First-principles data

Task: estimate the r²SCAN result for U$_{3}$Si (triuranium silicide) (I4/mmm, No. 139) (starting from orthorhombic Fmmm).
Answer: calculated band gap E$_{g}$ 0.00 eV
As measured, U3Si (I4/mcm) has a band gap of 0 eV (metallic, no gap).

Q: What does PET-MAD-S 1.6 (machine-learned potential) give for HfTi$_{3}$Si$_{2}$Ge$_{2}$ (Pm, No. 6)?
A: The lowest Γ-point phonon frequency excluding acoustic modes (imaginary reported as negative) is 111.3 cm-1.

Task: estimate the rVV10 result for C3H9ClSn (P21/m) (at 2 GPa).
Answer: effective mass of electrons 1.40 m_0

Task: estimate the r²SCAN result for BaNiGa2 (Cmcm).
Answer: length of lattice vector a 4.093 angstrom, cell parameter along the b axis 12.06 angstrom, c lattice constant 7.106 angstrom, ρ$_{calc}$ 6.353 g/cm^3, average nearest-neighbor distance 2.641 angstrom and shortest Ni–X distance (X in the first shell) 2.456 angstrom

Task: estimate the PBEsol result for AmO2 (Fm-3m).
Answer: mean atomic volume 12.5 Å³ per atom
In experiments on AmO2 (Fm-3m), the volume is 12.95 Å³/atom (diffraction).

Q: What does HSE06 give for MnRuZn4 (Immm) (remark: not the ground state)?
A: The net spin moment is 0.74 Bohr magnetons per atom.

Task: estimate the PBEsol result for BaEuCu$_{2}$Se$_{2}$F$_{2}$ (P4mm, No. 99) ((001) biaxial strain, ε = -1%).
Answer: relative change in the (001) interplanar spacing 1.231 %

Q: What does PBEsol give for Ba2MnO3 (P-3m1) (at 4 GPa) (remark: doubtful: two programs disagree under PBEsol)?
A: The calculated band gap E$_{g}$ is 0.06 eV.

Q: What does PBEsol give for Mn$_{5}$B$_{2}$Sn (I4/mcm, No. 140)?
A: The mean atomic volume is 11.2 Å³ per atom.

Q: What does PBEsol give for Hf$_{4}$ZnGaN$_{2}$ (P$\bar{6}$m2, No. 187)?
A: The mean atomic volume is 15.1 Å³ per atom.

Q: What does PET-OMAD-S (machine-learned potential) give for chalcopyrite AgInS2 (I-42d) (+2.25% biaxial strain in the (001) plane)?
A: The E$_{strain}$ is 2.975 meV/atom and the avg. in-plane stress (+ = tension) is 0.857 GPa.

Task: estimate the r²SCAN+rVV10 result for PtSCl2 (P-1) (+2.4% biaxial strain in the (100) plane, other dimensions held).
Answer: calculated smallest direct gap 2.121 eV

Task: estimate the r²SCAN result for AgCuSn (I4/mmm).
Answer: mean atomic volume 18.4 Å³ per atom

Task: estimate the PET-OMAD-S (machine-learned potential) result for Zr$_{2}$Ta$_{4}$Mo$_{2}$Si$_{3}$Ge (C2, No. 5).
Answer: formation energy per atom -0.54 eV/atom

Task: estimate the r²SCAN result for TlNbF8 (Amm2).
Answer: mean atomic volume 13.5 Å³ per atom

Task: estimate the HSE06 result for Sn4PbSiN2 (P2/m).
Answer: formation energy per atom 0.61 eV/atom